Calculated properties

Ni5Zn3 (Cmmm)
functional: DFT-r2SCAN
E_f: -0.2 eV atom⁻¹

YScSe2 (R-3m)
functional: DFT-r2SCAN
E_f: -1.9 eV atom⁻¹

LaCu9Zn4 (I4/mcm)
functional: DFT-r2SCAN
E_f: -0.2 eV atom⁻¹

(110)-oriented Hf2O surface (Pnnm)
functional: DFT-r2SCAN
workfunction: 3.5 eV

zircon-type NbBO4, neutral O vacancy
functional: r2SCAN with the RPA's correction
RPA-corrected E_vac (most electronegative element): 5.32 eV

GaAl2N3 (Cmc21)
functional: DFT-r2SCAN
E_f: -1.3 eV atom⁻¹

CaIn2Se4 (Cccm)
functional: HSE06 with spin-orbit coupling where it matters, averaged at 300 K, over all directions
avg. mh* at the HSE06 level: 0.68 m_0

Rb2AgAu2 (Immm)
functional: r2SCAN+rVV10, for the best-conducting or the mean polarisation
first plasmon energy Ep (best-conducting or mean polarisation): 6.44 eV

InAl4N5 (Cmc21)
functional: DD-r2SCANH with spin-orbit coupling
theoretical energy band gap: 4.9 eV
experiment: Al0.8In0.2N (alloy, P63mc): band gap = 4.24 eV (film, along c, 300 K, spectroscopic ellipsometry)

(001)-oriented Ca3Ni8ScO16 surface (Pm)
functional: DFT-r2SCAN
surface energy per unit area: 1.5 J m⁻²

Hg2GeSe4 (Pc)
functional: r2SCAN+rVV10
E_f: -0.3 eV atom⁻¹

Ca4CrV3O12 (R-3)
functional: r2SCAN+U
E_f: -2.9 eV atom⁻¹

Zn3GaO4 (I-42m)
functional: DFT-r2SCAN
volume: 12 A^3/atom

MgInS2 (Fd-3m)
functional: DFT-r2SCAN
volume: 20 A^3/atom

NaCaGa4P4 (P-3m1)
functional: DFT-PBEsol
E_f: -0.5 eV atom⁻¹

YSc2Zr (R-3m), spin-orbit: if heavy
functional: anisotropic Eliashberg theory in r2SCAN
r2SCAN superconducting critical temperature from the anisotropic Eliashberg equations with any spin–orbit coupling (SOC) correction applied: 9.7 K

(100)-oriented Fe2RuTe3Se3 surface (P212121), spin-restricted
functional: r2SCAN+rVV10
surface energy per unit area: 1.1 J m⁻²

Sr4Zn4Sn19 (I-43m)
functional: DFT-r2SCAN
volume: 30 A^3/atom

Li2Mg2S3 (R-3m)
functional: r2SCAN+rVV10
density ρ: 2.31 g/cm^3
E_compound − E_competing phases: 22 meV atom⁻¹
E_coh: 3.90 eV atom⁻¹

Lu3Sc2Al3O12 (Ia-3d)
functional: DFT-r2SCAN
volume: 11 A^3/atom

Ca4FeAl5Si6O24(OH)2 (Pm)
functional: r2SCAN+U
largest site-resolved magnetic moment: 3.94 μ_B
magnetization: 0.00 T
FM stabilisation energy against the most favourable competing order: -7 meV per magnetic atom

RbPaO3 (Pm-3m)
functional: DFT-HSE06
E_f: -3.2 eV atom⁻¹

CaTcRuGe2 (I-4m2)
functional: DFT-r2SCAN
largest site-resolved magnetic moment: 0.90 μ_B
magnetization: 0.00 T
spin polarization ratio at the Fermi energy (absolute value): 0.00 %
FM stabilisation energy against the most favourable competing order: -5 meV per magnetic atom

Cd4SeS3 (Pm-3m)
functional: DFT-HSE06
net spin moment: 0.0 Bohr magnetons per atom